Simulation summary

formula & space group & system & theory & remark & result & measured \\
\hline
VAlO$_3$ & No. 148 & - & r2SCAN+U & the magnetic order is undecided & net moment 0.00 μB/atom & - \\
Rh$_5$BaSb$_3$ & No. 63 & - & r2SCAN+rVV10 & - & net moment 0.00 μB/atom & - \\
ordered CuIn$_{0.5}$Ga$_{0.5}$O$_2$(11-20) slab & No. 164 & - & r²SCAN & - & surface energy 0.86 J/m2 & - \\
Sc$_7$GeN$_7$ & No. 123 & - & r²SCAN & - & volume 12.1 Å³/atom & - \\
Al$_3$Ga$_4$Zn$_3$Ge$_3$N$_{13}$ & No. 20 & - & HSE06 & - & calculated band gap 3.51 eV & - \\
Mn$_3$BaKAs$_3$ & No. 129 & - & HSE06 & - & calculated band gap 1.18 eV & - \\
ZnBeAsI & No. 9 & - & HSE06 & - & calculated least direct gap 2.81 eV; calculated band gap with spin-orbit coupling 2.59 eV & - \\
BaBr2 & P-3m1 & - & r2SCAN+rVV10 & - & density 4.01 g/cm³; energy above competing phases 151 meV/atom; cohesive energy 4.14 eV/atom & BaBr2 (Pnma): cohesive energy 3.97 eV per atom; BaBr2 (orthorhombic, Pnma): density 4.781 g/cm³ (298 K) \\
La$_3$N$_4$H$_3$ & No. 107 & - & r²SCAN & - & net moment 0.00 μB/atom & - \\
V$_4$Ca$_4$Na$_5$O$_{17}$ & No. 82 & - & r2SCAN+U & - & shear modulus 32 GPa; Young's modulus 84 GPa & - \\
MgZnAlO$_5$B(201) slab & No. 55 & - & r²SCAN & - & ionization energy 5.67 eV & - \\
FeSrO$_3$ & No. 194 & - & r2SCAN+U & - & net moment 0.00 μB/atom & FeSrO3 (Pm-3m): saturation moment per atom 0.7 μB (in a saturating field, 4 K, pulsed-field magnetization along [111]) \\
HfSc$_2$Se$_5$ & No. 12 & - & r2SCAN+rVV10 & - & density 5.55 g/cm³; energy above competing phases 34 meV/atom; cohesive energy 5.36 eV/atom & - \\
TiTl$_8$O$_6$ & No. 148 & - & DD-r2SCANH with spin-orbit coupling & - & calculated band gap 1.51 eV & - \\
Fe$_2$TbCaSi$_4$ & No. 6 & - & PBEsol & - & shear modulus 67 GPa; Young's modulus 170 GPa & - \\
MoO$_3$ & No. 197 & - & HSE06 & - & calculated band gap 2.68 eV & MoO3 (orthorhombic layered, Pnma): band gap 3.0 eV \\
PtGeSe & No. 29 & - & HSE06 & - & calculated least direct gap 1.54 eV; calculated band gap with spin-orbit coupling 0.91 eV & - \\
LiScAg2 & Fm-3m & - & r²SCAN & - & calculated band gap 0.00 eV & - \\
GaCa$_2$PN$_4$ & No. 82 & - & r²SCAN & - & calculated band gap 4.30 eV & - \\
VB$_3$(001) slab & No. 12 & - & r²SCAN & - & work function 6.46 eV & - \\
Pd$_2$ScSb & No. 225 & - & r²SCAN & - & density 8.90 g/cm³; energy above competing phases 105 meV/atom; cohesive energy 4.54 eV/atom; states at Fermi level 0.32 per eV per atom & - \\
Ba$_3$PN & No. 62 & - & r²SCAN & - & volume 29.3 Å³/atom & - \\
Ga2S3 & Cmc21 & (110) surface & r²SCAN & - & surface energy 0.34 J/m2 & - \\
BaSi & No. 19 & elements: metals & r²SCAN & - & energy of the cheapest swap of two unlike atoms 2.78 eV & - \\